Q: What does an optimally tuned hybrid with spin-orbit coupling give for scheelite YLiF4?
A: The theoretical band gap is 13.5 eV.
When YLiF4 (I41/a) is measured, the band gap is 10.48 eV.

Task: estimate the r²SCAN result for Pd2Co2Ce3P4 (space group Immm, orthorhombic).
Answer: theoretical band gap 0.0 eV

Task: estimate the HSE06 result for filled skutterudite Fe4NpP12.
Answer: theoretical band gap 0.6 eV

Task: estimate the DD-r2SCANH with spin-orbit coupling result for BaAg2GeS4 (space group I-42m, tetragonal).
Answer: theoretical band gap 2.1 eV
In experiments on BaAg2GeS4 (I-42m), the band gap is 2.02 eV (powder, UV-Vis-NIR diffuse reflectance).

Task: estimate the r2SCAN+rVV10 result for CrCs2SiN4 (space group F-43m, cubic).
Answer: theoretical band gap 1.0 eV

Task: estimate the r2SCAN+rVV10 result for Re3NCl6 (space group P-1, triclinic).
Answer: theoretical band gap 1.8 eV

Task: estimate the HSE06 result for Na2CsBSe3 (space group Pmmn, orthorhombic).
Answer: theoretical band gap 2.9 eV

Q: What does HSE06 give for Bi3Mg4Cs (space group P4/mmm, tetragonal)?
A: The theoretical band gap is 1.1 eV.

Q: What does r2SCAN+U give for Ba2NiRuO6 (space group Fm-3m)?
A: The theoretical band gap is 0.0 eV.

Task: estimate the r2SCAN+U+rVV10 result for CrCl3 (space group C2/m).
Answer: theoretical band gap 2.6 eV
In experiments on CrCl3 (C2/m), the optical gap is 3.1 eV (monoclinic layered, optical transmission).

Task: estimate the r²SCAN result for Sc3Mn3Fe10As8 (space group P4mm).
Answer: theoretical band gap 0.0 eV

Q: What does HSEsol give for BeSe (space group R3m, rhombohedral)?
A: The theoretical band gap is 3.9 eV.
Experimentally, BeSe (F-43m) has a band gap of 4.0 eV.

Q: What does HSE06 give for SnCa2I6 (space group P-3m1, trigonal)?
A: The theoretical band gap is 2.7 eV.

Q: What does r²SCAN give for KSb(PO4)2 (space group R-3)?
A: The theoretical band gap is 4.1 eV.

Q: What does DD-r2SCANH with spin-orbit coupling give for CsCaBi (space group P4/nmm)?
A: The theoretical band gap is 1.7 eV.

Task: estimate the HSE06 result for Cu2SrP4 (space group I4/mmm, tetragonal).
Answer: theoretical band gap 0.0 eV